First-principles data

We ran HSE06 hybrid DFT on CdH12TeO9 [R3] (at 1.5 GPa) and found that its volume is 9.3 Å3/atom.
When V6WMo [P4/mmm] is calculated with DFT (PBEsol), the volume is 13.6 Å3/atom.
We ran DFT (PBEsol) on Pt4S [P-421c] (at 2.5 GPa) and found that its volume is 14.8 Å3/atom.
Experimentally, LiO (P63/mmc) has a volume of 8.47 Å³/atom (diffraction). When LiO [Fm-3m] is calculated with MS2, the volume is 8.3 Å3/atom.
When Y4Ag3Cd [P4/mmm] is calculated with r2SCAN meta-GGA, the volume is 24.4 Å3/atom.
When Zn5SeTe4 [I-4m2] is calculated with CAM-B3LYP, the volume is 27.8 Å3/atom.
We ran N12 on Ti2TaNb5 [P42/mmc] and found that its volume is 17.4 Å3/atom.
When LaPd2Al2 [P4/nmm] (+0.5% biaxial strain in the (001) plane) is calculated with PET-OMAD-S (machine-learned potential), the volume is 19.3 Å3/atom.
When MgAg2SnTe3Se [Ama2] is calculated with r2SCAN meta-GGA, the volume is 32.0 Å3/atom.
When Ta3Nb2Ru3 [Cmmm] is calculated with r2SCAN meta-GGA, the volume is 16.2 Å3/atom.
We ran r2SCAN meta-GGA on FeIr8 [I4/mmm] and found that its volume is 14.0 Å3/atom.
We ran DFT (PBEsol) on BAl6P2As5 [Imm2] and found that its volume is 20.8 Å3/atom.